| formula | space group | system | theory | average volume per atom [Å³ per atom] | measured |
|---|---|---|---|---|---|
| PtS₂ | #164 | +2% uniaxial strain along [1-100] | GFN1-xTB (tight binding) | 16.8 | unstrained PtS2 (P-3m1): volume 18.26 Å³/atom (diffraction) |
| InB₅N₆ | #189 | - | PET-OMAD-S+D3(BJ) (machine-learned potential) | 9.7 | - |
| SbNiS₃ | #12 | at 4.5 GPa | rVV10 | 19.0 | - |
| Ta2NbN3 | Imm2 | - | DFT (PBEsol) | 10.7 | - |
| KRuMnAs2 | I-4m2 | - | PET-OMat-S (machine-learned potential) | 21.6 | - |
| ordered Sn₀.₅Si₀.₅O₂ | #3 | +1% biaxial strain in the (001) plane | rigid-ion Morse (force field) | 16.3 | - |
| KCoO2 | Cmme | +3% biaxial strain in the (001) plane | PET-OMat-S+D3(BJ) (machine-learned potential) | 15.0 | unstrained KCoO2 (P4/nmm): volume 14.36 Å³/atom (diffraction) |
| ordered Ga₀.₅Al₀.₅N | #8 | +2% biaxial strain in the (010) plane | DFT (PBE) | 11.5 | - |